DFT results

Q: What does DFT-HSE06 give for V2CuS4 in Imm2 (at 20 GPa)?
A: The volume is 13.9 Å³ per atom.

Q: What does DFT-PBEsol give for the Mg-Cd-In-Bi compound MgCdInBi in Pmmm?
A: The volume is 24.8 Å³ per atom.

Q: What does DFT-r2SCAN give for the Ru-Pt-Ni compound Ru2PtNi in Cmmm?
A: The volume is 13.3 Å³ per atom.

Task: estimate the PET-OMat-S (machine-learned potential) result for hexagonal gadolinium oxide in P-3m1 (biaxially strained by -1.2% in the (10-10) plane).
Answer: volume 14.4 Å³ per atom
Experimentally, unstrained Gd2O3 (Ia-3) has a volume of 15.80 Å³/atom (293 K, diffraction).

Q: What does DFT (LDA) give for strontium digermanide in I4_1/amd?
A: The volume is 24.1 Å³ per atom.
In experiments on SrGe2 (P-3m1), the volume is 25.11 Å³/atom (diffraction).

Q: What does HSE06+D3(BJ) give for tantalum selenide (Ta2Se) in P4/nmm?
A: The volume is 17.2 Å³ per atom.
When it is measured, the volume is 18.67 Å³/atom (diffraction).

Task: estimate the DFT-PBEsol result for aluminum nitride in Fm-3m (biaxially strained by +0.5% in the (001) plane).
Answer: volume 8.4 Å³ per atom
In the lab, unstrained AlN (P63mc) shows a volume of 10.43 Å³/atom (diffraction).

Q: What does DFT-r2SCAN give for InCd2SbO6 in R3?
A: The volume is 12.5 Å³ per atom.

Task: estimate the PET-OMAD-S (machine-learned potential) result for silica in Ibam.
Answer: volume 13.3 Å³ per atom
Experimentally, SiO2 (P3221) has a volume of 12.58 Å³/atom (298 K, diffraction).

Q: What does optB88-vdW give for Cs2SeI4 in I4/mmm (biaxially strained by +1.2% in the (001) plane)?
A: The volume is 52.0 Å³ per atom.

Task: estimate the DFT-PBEsol result for the Au-Ag-Ga compound Au2AgGa in P4/mmm.
Answer: volume 16.9 Å³ per atom

Task: estimate the HSE12 result for ordered Ge0.75Si0.25 in R3m (biaxially strained by -1% in the (0001) plane).
Answer: volume 21.6 Å³ per atom

Task: estimate the r²SCAN-L result for the Sc-Cu compound ScCu2 in P6/mmm.
Answer: volume 15.5 Å³ per atom

Task: estimate the PET-OMAD-S (machine-learned potential) result for MgCs2GeTe4 in I-42m.
Answer: volume 36.6 Å³ per atom

Q: What does DFT-r2SCAN give for digallium pentatelluride in I4/m (+2.4% [001] uniaxial strain)?
A: The volume is 33.3 Å³ per atom.

Task: estimate the DFT-PBEsol result for Ti3VAl2C2 in P3m1.
Answer: volume 13.1 Å³ per atom

Q: What does DFT-r2SCAN give for Al2SrB2O7 in R32?
A: The volume is 14.0 Å³ per atom.
In the lab, it shows a volume of 13.84 Å³/atom (diffraction).

Task: estimate the DFT-r2SCAN result for Cu2AgAsSe4 in Pmn2_1.
Answer: volume 22.8 Å³ per atom

Task: estimate the DFT-PBEsol result for the Zr-Ni-Sn compound Zr2Ni2Sn in Cmmm.
Answer: volume 17.1 Å³ per atom
In the lab, Zr2Ni2Sn (P4/mbm) shows a volume of 17.05 Å³/atom (diffraction).

Q: What does PBEsol+D3 give for TlCaO6I in P312?
A: The volume is 14.3 Å³ per atom.

Q: What does DFT-r2SCAN give for AlNaAsH in P6_3mc (at a pressure of 6 GPa)?
A: The volume is 16.3 Å³ per atom.

Q: What does PET-OMAD-S (machine-learned potential) give for IGZO in R3m (at a pressure of 10 GPa)?
A: The volume is 11.1 Å³ per atom.

Q: What does optB88-vdW give for magnesium iridium rhodium germanide (Mg4IrRhGe2) in P-6m2?
A: The volume is 17.5 Å³ per atom.

Q: What does DFT-PBEsol give for Sn3As2Se5S in P1?
A: The volume is 26.8 Å³ per atom.